BiSbS3 (Cm, monoclinic) / r²SCAN+D3(BJ) / lattice constant a 14.44 angstrom / b lattice parameter 3.848 angstrom / lattice parameter c 9.264 angstrom / theoretical density 5.532 g/cc / mean NN distance 2.538 angstrom / cell angle beta (conventional cell) 95.26 °
hexagonal-diamond germanium / PBEsol / lattice constant a 3.998 angstrom / lattice parameter c 6.594 angstrom / theoretical density 5.286 g/cc / mean NN distance 2.453 angstrom / shortest distance between non-H atoms 2.453 angstrom; vs lab value: Ge (Fd-3m): density 5.323 g/cm³ (at STP); Ge (P63/mmc): a = 3.986, c = 6.577 Å (nanostructure, synchrotron X-ray diffraction)
strontium disilicide (P4132, cubic), Ba_Sr center, 1 out of 16 / r²SCAN / computed ε(lowest unoccupied) − ε(highest occupied) 0.000 eV
Na4Ni2AlGaF14 (C2/m, monoclinic) / PET-OMat-S+D3(BJ) (machine-learned potential) (remark: not the ground state) / compression modulus 68 GPa
TiMoAl4 (P2/m) / PET-OMat-S (machine-learned potential) / E_form -0.31 eV/atom
Ge2BiSb3Te8 (Pm, monoclinic), Ge_i⁰ center, 28 atoms per supercell, pure elements as reference / PBEsol / formation energy E_f 1.12 eV
gallium orthoniobate (I-4m2, tetragonal) / r²SCAN / computed electronic band gap 2.23 eV
intermetallic IrCo2Ni, (100)-oriented slab, approximately 10 Å in thickness, {100}-oriented with respect to the parent tetragonal axes / PBE / lattice constant a 2.612 angstrom / b lattice parameter 7.139 angstrom / mean NN distance 2.437 angstrom / thickness t measured between outermost atomic centres 8.817 angstrom
La3Sc (Imm2) / PBEsol / lattice constant a 3.587 angstrom / b lattice parameter 11.55 angstrom / lattice parameter c 6.107 angstrom / theoretical density 6.058 g/cc / mean NN distance 3.468 angstrom / minimum interatomic distance 3.451 angstrom
cubic dirubidium selenide(111), t_film = 9.2 Å / r²SCAN+rVV10 / ionization potential 3.20 eV
Bi4S3Se3 (C2/m, monoclinic), two-dimensional structure, 1L nanosheet / SevenNet-0+D3(BJ) (machine-learned potential) / E_form -0.38 eV/atom
C15 CaNi2 (Fd-3m, cubic), Sr_Ca center, 1 out of 8 / PET-MAD-S 1.6 (machine-learned potential) / ΔE_sub 0.63 eV
Fe3Co2Pd (Cmmm), (100) surface, 8.0 Å film / PBE / mean NN distance 2.472 angstrom / distance between the top and bottom atomic planes of the slab 6.343 angstrom / minimum interatomic distance 2.420 angstrom
Ge2Sn(11-20) (P-3m1, trigonal), d_slab = 6.4 Å, hydrogen termination / PBE / ionization potential 4.65 eV
Pb4SnSe5 (I4/mmm), (100) surface, 8.5 Å film / PBE / EA 3.53 eV
PbSi4C5 (R3m, rhombohedral), V_Si⁰ center (site 4 of 4), 30-atom supercell / PBE (remark: doubtful: the moment doesn't fit the electron count, so bands are partly filled on this k-mesh) / total magnetization of the cell 1.714 μ_B / maximum local spin moment 0.224 μ_B
MgCdZnO3 (Cm) / MACE-MPA-0 (machine-learned potential) / E_form -1.80 eV/atom
molybdenum mononitride (P63/mmc, hexagonal), Sn_Mo center (site 2 of 2), 6.25% Sn substitution / PBEsol / near-Fermi-level density of states (DOS, window half-width ≈ 0.4 eV) 0.433 states/eV per atom
scandium aluminum nitride ScAlN2 (P4/mmm, tetragonal), (110) facet, t_film = 8.7 Å / PBE / computed electronic band gap 1.43 eV
K4I3Cl (Pm-3m), neutral Cl vacancy, 32-atom cell, from the pure elements / PBE (remark: doubtful) / formation energy E_f 4.11 eV
vanadium molybdenum nitride VMoN2 (P-3m1, trigonal), N_i⁰ center, 36-atom supercell / r²SCAN / near-Fermi-level density of states (DOS, window half-width ≈ 0.4 eV) 0.415 states/eV per atom
K2SeS2 (Cmc21, orthorhombic) / PBEsol / compression modulus 20 GPa
tin germanide SnGe (Pmna, orthorhombic), (100) facet, d_slab = 8.6 Å, hydrogen termination / r²SCAN / centre-to-centre vertical distance between the film's highest and lowest atoms other than hydrogen 6.682 angstrom / shortest distance between non-H atoms 2.452 angstrom
H2MnO2 (C2/m, monoclinic), V_H⁰ center, 30 atoms per supercell, pure elements as reference / LDA (remark: doubtful: it includes the strain energy of another functional's geometry) / formation energy E_f 0.63 eV